{"compound": "inward hopping of N at the Mo (110) facet", "system": "5.3 at./nm² of adsorbed N (3 per simulation cell), surface-to-subsurface migration of the weakest-bound atom between its most stable sites, final depth up to 2.15 Å, others as surface spectators", "method": "RPBE + harmonic transition-state theory on rescaled rev-vdW-DF2 geometries and vibrations", "remark": "not checked against measurements", "log10 of the rate constant in s⁻¹ (200 °C)": -11.8, "log10 of the rate constant in s⁻¹ (300 °C)": -7.5, "log10 of the rate constant in s⁻¹ (400 °C)": -4.5}
{"compound": "wurtzite Al0.67Sc0.33N with Ge on 18.8% of the cation sites and compensating vacancies on 6.25% of the cation sites", "system": "stress-free, one quasi-random Al20Sc16Ge9N48 cell", "method": "HSE06", "static permittivity perpendicular to c (at fixed strain)": 9.85, "static permittivity along c (at fixed strain)": 15.40}
{"compound": "RuO2", "space_group": "No. 136", "system": "interstitial hydrogen diffusion, at the highest-energy saddle point for 3D diffusion, H coordinated by 1 O", "method": "r²SCAN", "remark": "run without spin, though r2SCAN would give the crystal moments; rough, from a coarse k-mesh", "relaxation volume [Å³]": 4.2}
{"compound": "ZnInGaO4", "space_group": "R3m", "system": "vacancy on O's site, ordered model, (1 Ga + 3 Zn)-coordinated O site, charge +2, no free-carrier scattering, averaged over directions", "method": "PBEsol (partly with r2SCAN force constants) + T-matrix and Boltzmann transport", "remark": "the same calculation in r2SCAN missed its lab check on dopants that give free carriers; the defect's scattering is probably a little low; the real, disordered material conducts heat much less well; a lower structure may have been missed; this charge state may not be the stable one", "lattice thermal conductivity at 300 K (1e17 defects/cm³) [W/(m K)]": 23.2, "lattice thermal conductivity at 300 K (1e18 defects/cm³) [W/(m K)]": 23.1, "lattice thermal conductivity at 300 K (1e19 defects/cm³) [W/(m K)]": 22.0, "lattice thermal conductivity at 300 K (1e20 defects/cm³) [W/(m K)]": 17.3, "lattice thermal conductivity at 300 K (1e21 defects/cm³) [W/(m K)]": 9.30}
{"compound": "CH2CHCHCHCCH adsorbed on Al-terminated θ-CuAl2(001)", "method": "rev-vdW-DF2", "shortest bond from adsorbate C to surface Al [Å]": 2.01, "longest C-C bond length within the adsorbate [Å]": 1.53}
{"compound": "zinc blende GaN with Nd on 8.33% of the cation sites", "system": "stress-free, one quasi-random Ga44Nd4N48 cell", "method": "r2SCAN+rVV10", "remark": "the same calculation in HSE06 missed its lab check; 4f levels left out", "computed band gap (counting any defect levels) [eV]": 2.07}
{"compound": "SiHN(CH3)2* dissociation into N(CH3)2* and SiH* on the Co/Si-terminated CoSi(100) surface", "method": "r2SCAN+rVV10//rev-vdW-DF2", "remark": "the same calculation in rev-vdW-DF2 missed its lab check; the slab's lower magnetic state isn't used", "activation barrier from the adsorbed reactant [eV]": 1.03}
{"compound": "monoclinic HfO2(-111) with hydroxyl coverages of 2.3 OH/nm² (terminal) and 2.3 OH/nm² (bridging)", "system": "reaction (O)2Hf(NEtMe)2* + H2O → (O)2Hf(NEtMe)(OH)* + HNEtMe (co-reactant's ligand exchange; following O-H* + Hf(NEtMe)4 → O-Hf(NEtMe)3* + HNEtMe and then O-H* + O-Hf(NEtMe)3* → (O)2Hf(NEtMe)2* + HNEtMe; the grafted Hf is bonded to three O of the surface), slab model with a 1.31 nm² lateral cell", "method": "transition-state theory on ωB97M-V//r2SCAN+rVV10", "remark": "r2SCAN+rVV10 missed its lab check on barriers; the products lie above the transition state", "log10 of the rate constant of crossing the barrier in s⁻¹ (from the adsorbed state, 100 °C)": 1.8, "log10 of the rate constant of crossing the barrier in s⁻¹ (from the adsorbed state, 200 °C)": 4.2, "log10 of the rate constant of crossing the barrier in s⁻¹ (from the adsorbed state, 300 °C)": 5.7, "log10 of the rate constant of crossing the barrier in s⁻¹ (from the adsorbed state, 400 °C)": 6.8}
{"compound": "Si", "system": "complex of substitutional aluminum and a chromium interstitial, charge +1, spin 2, about Cs symmetry, nucleus: Si with 4 Si at 2.33 to 2.36 Å, 4.86 Å from the atom with the most spin, mean of 2 alike", "method": "r2SCAN on HSE06 geometries", "net spin on the atom (in its Voronoi cell) [electrons]": 0.010}
{"compound": "Pca2_1 Hf0.5Zr0.5O2:(La,Ge) with 12.5% La and 6.25% Ge on the cation sublattice and 3.12% charge-compensating V_O on the O sublattice", "system": "fully relaxed, one Hf13Zr13La4Ge2O62 special quasirandom structure (SQS), single-domain, x_1 along the long axis and x_3 along P, with P referenced to fluorite", "method": "LDA", "remark": "not checked against measurements; the polar phase is strongly distorted", "piezoelectric constant d33 [pm/V]": -1.4, "piezoelectric constant d31 [pm/V]": 2.9, "piezoelectric constant d32 [pm/V]": -1.1, "piezoelectric constant d15 [pm/V]": 13.1, "piezoelectric constant d24 [pm/V]": 25.3, "piezoelectric constant d33,f of a clamped film (along c) [pm/V]": -1.01}
{"compound": "unsupported (001) nanosheet comprising 2 cationic layers of t-ZrO2 (P42/nmc)", "system": "H2O adsorbed on both surfaces at 2 per 26 Å² each, indexed to lattice parameters 3.6, 3.6 and 5.2 Å", "method": "HSE06 on r2SCAN+rVV10 geometries", "remark": "not checked against measurements; the film left that phase as it relaxed, and what it became depends on the search", "excess energy per surface area (mean of both faces, relative to the crystal and free H2O at 0 K) [J/m²]": -0.070, "energy relative to the bulk monoclinic (P21/c) phase and free H2O at 0 K [meV per cation]": 39.1}
{"compound": "reaction TiSi(s) + SiH4(g) → TiSi2(s) + 2 H2(g)", "method": "r2SCAN+rVV10//rev-vdW-DF2", "remark": "not checked against measurements", "electronic reaction energy [eV]": -0.20, "reaction free energy with each gas at 1 bar (200 °C) [eV]": -0.74, "reaction free energy with each gas at 1 bar (300 °C) [eV]": -0.84, "reaction free energy with each gas at 1 bar (400 °C) [eV]": -0.94}
{"compound": "wurtzite-type AlN with magnesium substituted on 12.5% and silicon on 12.5% of the cation sites", "system": "zero pressure, one Al36Mg6Si6N48 SQS", "method": "r2SCAN+rVV10", "remark": "this method missed its lab check", "electromechanical coupling kt² [%]": 7.0}
{"compound": "amorphous SiO2 surface bearing 4.1 OH groups per nm²", "system": "reaction O-H* + Ru(EtCp)2 → O-Ru(EtCp)* + EtCpH (Ru(EtCp)2 = bis(ethylcyclopentadienyl)ruthenium) at a full inhibitor layer of (3-aminopropyl)triethoxysilane (bound by APTES + H* → SiC7H18NO2* + C2H6O; 1.4 per nm²), 1.45 nm² of surface per supercell", "method": "HSE06-D3(BJ)//r2SCAN+rVV10", "remark": "not checked against measurements; one patch of a glass that a learned potential made; the slab has a lower form", "reaction energy (from the separated reactants to the adsorbed products) [eV]": 1.35}
{"compound": "amorphous Al2O3 surface bearing 7.2 OH groups per nm²", "system": "reaction O-H* + Ru(tmm)(CO)3 → O-Ru(CO)3(tmm·H)* (Ru(tmm)(CO)3 = tricarbonyl(trimethylenemethane)ruthenium) at a full inhibitor layer of butylphosphonic acid (bound by BuPO3H2 + OH* → PC4H10O3* + H2O; 5.4 per nm²), less one molecule per cell,, 1.11 nm² of surface per supercell", "method": "ωB97M-V//r2SCAN+rVV10", "remark": "not checked against measurements; from a constrained structure, not a true saddle; one patch of a glass that a learned potential made; the reference layer relaxed to a lower form; the slab has a lower form", "transition-state energy (relative to the separated reactants) [eV]": 6.72, "activation barrier (from the adsorbed state) [eV]": 7.37, "shift of the transition-state energy by the inhibitor (inhibited less uninhibited surface, each at its best site) [eV]": 6.08}
{"compound": "Cu2O", "space_group": "No. 224", "system": "aluminum interstitial", "method": "HSE06", "remark": "this charge state isn't settled", "distance from the Al atom to its nearest neighbour, O (charge +3) [Å]": 1.81, "distance from the Al atom to its nearest neighbour, O (charge +1) [Å]": 1.76}
{"compound": "the reaction NH3* + F* → NH2* + HF* on N/Ti-terminated TiN(100)", "method": "harmonic transition-state theory on rev-vdW-DF2", "remark": "this method missed its lab check on barriers; freeing the products takes more than this barrier; a lower minimum lies just before the saddle; a reactant or product has no intact minimum", "log10 of the forward rate constant in s⁻¹ (200 °C, per site at unit coverages)": -4.9, "log10 of the forward rate constant in s⁻¹ (300 °C, per site at unit coverages)": -1.7, "log10 of the forward rate constant in s⁻¹ (400 °C, per site at unit coverages)": 0.6}
{"compound": "TaPd2", "space_group": "No. 71", "method": "RPBE", "remark": "not checked against measurements", "squared Drude plasma energy (along a) [eV²]": 36.7, "squared Drude plasma energy (along b) [eV²]": 32.2, "squared Drude plasma energy (along c) [eV²]": 13.3}
{"compound": "gaseous MoCpH(CO)3", "system": "name: tricarbonyl(cyclopentadienyl)hydridomolybdenum", "method": "ωB97M-V without VV10//ωB97X-D3(BJ)", "remark": "not checked against measurements", "mean static electronic polarizability [Å³]": 20.2}
{"compound": "Bi-substituted 3C-SiC (F-43m) at a doping level of 1.8×10²¹ atoms/cm³ (3.7% of C lattice positions)", "system": "neutral dopants in a periodic supercell, lattice constants fixed at the undoped r2SCAN values, -43m site symmetry", "method": "r²SCAN", "remark": "not checked against measurements", "mean nearest-neighbor distance of Bi [Å]": 2.318, "displacement of Bi from the lattice site [Å]": 0.00, "mean nearest-neighbor distance of the replaced atom in the undoped host [Å]": 1.887}
{"compound": "O vacancy with added H near the amorphous Al2O3/amorphous InGaZnO4 interface", "system": "6.6 angstroms inside the InGaZnO4 (amorphous) from interface 2", "method": "r²SCAN", "remark": "one site in one model; shallow levels aren't counted; the passivant doesn't stay bonded at the defect; includes a wider rearrangement of the stack", "stable charge across the gap of amorphous InGaZnO4 [e]": 3}
{"compound": "AlN", "system": "vanadium-for-aluminum substitution, defects of charge +2 at 1 × 10²⁰ cm⁻³, no scattering by free electrons or holes", "method": "r2SCAN + T-matrix and Boltzmann transport", "remark": "this method missed its lab check on dopants that give free carriers; the defect's scattering is probably a little low", "mean phonon-defect scattering rate (2 THz) [ns⁻¹]": 0.26, "mean phonon-defect scattering rate (3 THz) [ns⁻¹]": 1.4, "mean phonon-defect scattering rate (4 THz) [ns⁻¹]": 4.8, "mean phonon-defect scattering rate (6 THz) [ns⁻¹]": 39, "mean phonon-defect scattering rate (8 THz) [ns⁻¹]": 72, "mean phonon-defect scattering rate (12 THz) [ns⁻¹]": 110}
{"compound": "the reaction SiHF3* → SiF3* + H* on Ni/Si-terminated NiSi(010) (axes b < a < c)", "method": "RPBE//rev-vdW-DF2", "remark": "the reactant is unbound in this method, so this means little", "activation barrier from the adsorbed reactant [eV]": 0.01}
{"compound": "amorphous TiO2 surface bearing 4.1 OH groups per nm²", "system": "reaction O-[C4H12NSi]* + Hf(NMe2)4 → O-Hf(NMe2)3* + [C4H12NSi]NMe2* (Hf(NMe2)4 = tetrakis(dimethylamido)hafnium) at a full inhibitor layer of bis(dimethylamino)dimethylsilane (bound by SiMe2(NMe2)2 + H* → SiC4H12N* + C2H7N; 2.0 per nm²), less one molecule per cell,, 1.46 nm² of surface per supercell", "method": "HSE06-D3(BJ)//r2SCAN+rVV10", "remark": "not checked against measurements; from a constrained structure, not a true saddle; one patch of a glass that a learned potential made; the true top may be higher", "transition-state energy (relative to the separated reactants) [eV]": -0.27, "activation barrier (from the adsorbed state) [eV]": 1.73}
{"compound": "hydrolytic Si–N scission by liquid H2O in a Si(NH2)(OH)2-NHSiH3 cluster representing silicon nitride", "system": "microsolvated by 3 additional waters, in pure water, associative channel", "method": "r2SCAN-D4/SMD//B3LYP-D4", "remark": "this method missed its lab check", "Gibbs energy of the product complex relative to the separated reactants (25 °C) [kJ/mol]": -41.0}
{"compound": "the reaction CH3N(C)CH2CO* → CH3N(C)CH2* + CO* on Ni(111)", "method": "harmonic transition-state theory on r2SCAN+rVV10//rev-vdW-DF2", "remark": "the same calculation in rev-vdW-DF2 missed its lab check on barriers", "log10 of the forward rate constant in s⁻¹ (200 °C)": 5.0, "log10 of the forward rate constant in s⁻¹ (300 °C)": 6.6, "log10 of the forward rate constant in s⁻¹ (400 °C)": 7.7, "log10 of the backward rate constant in s⁻¹ (300 °C, per site at unit coverages)": 3.3}
{"compound": "the gas-phase dissociative electron attachment e⁻ + W(CO)4(CNMe) → W(CO)3(CNMe)⁻ + CO", "system": "CNMe: methyl isocyanide", "method": "r2SCAN-D4//ωB97X-D3(BJ)", "remark": "not checked against measurements", "thermochemical threshold energy at 0 K [eV]": 0.32}
{"compound": "Pca2_1 ZrO2:(Gd,Ga) with 3.12% Gd and 3.12% Ga on the cation sublattice and 1.56% charge-compensating V_O on the O sublattice", "system": "unstressed, one Zr30GdGaO63 SQS, uniform polarization inversion, SA-type oxygen displacement across the cation planes, Pbcm structure on the path", "method": "r²SCAN", "remark": "the same calculation in r2SCAN+rVV10 missed its lab check; real films switch at far lower fields", "intrinsic coercive field from the path's steepest slope (forward) [MV/cm]": 13.9, "intrinsic coercive field from the path's steepest slope (backward) [MV/cm]": 13.3}
{"compound": "Ce in place of Hf at the 180° domain wall on (100) in polar orthorhombic (Pca21) HfO2", "system": "with the tetragonal pattern kept and the polar layers in register, charge 0, defect at (0, 0, 0) of the non-polar parent's cell, one defect per 51 Å² of wall, wall moving with oxygen staying in its cation tetrahedron", "method": "LDA on r2SCAN+rVV10 geometries", "remark": "not checked against measurements; the fixed cell favours places midway through a step; depends on the cell's width", "barrier for the wall to step through the defect (easier direction) [eV]": 0.084, "barrier for the wall to step through the defect (harder direction) [eV]": 0.087, "highest overall climb for the wall to pass the defect (easier direction) [eV]": 0.422, "highest overall climb for the wall to pass the defect (harder direction) [eV]": 0.425}
{"compound": "atomic F adsorbed on a free monolayer of h-BN", "system": "adsorbate surface density 0.74 × 10¹⁸ m⁻²", "method": "HSE06-D3//r2SCAN+rVV10", "remark": "not checked against measurements; the gap nearly closes, so it's sensitive to the cell and method", "adsorption energy (negative if bound) [eV]": -1.17, "adsorption energy (against half a free F2 molecule) [eV]": -0.39}
{"compound": "B2 ScCu", "space_group": "Pm-3m", "method": "r²SCAN", "lattice constant a [Å]": 3.237, "measured": "a = 3.256 Å (diffraction)"}
{"compound": "the reaction CCHCHC* → CHCHC* + C* on Ir(111)", "method": "harmonic transition-state theory on r2SCAN+rVV10//rev-vdW-DF2", "remark": "the same calculation in rev-vdW-DF2 missed its lab check on barriers", "log10 of the forward rate constant in s⁻¹ (200 °C)": -4.4, "log10 of the forward rate constant in s⁻¹ (300 °C)": -1.3, "log10 of the forward rate constant in s⁻¹ (400 °C)": 0.9, "log10 of the backward rate constant in s⁻¹ (300 °C, per site at unit coverages)": 1.9}